Calculated properties

With r2SCAN+rVV10, we obtain for nickel tungstate in P2/c (remark: not the ground state) a largest spin moment on one atom of 1.677 μB. Experimentally, it has an ordered moment of 2.25 μB (single crystal, for Ni, single-crystal neutron diffraction).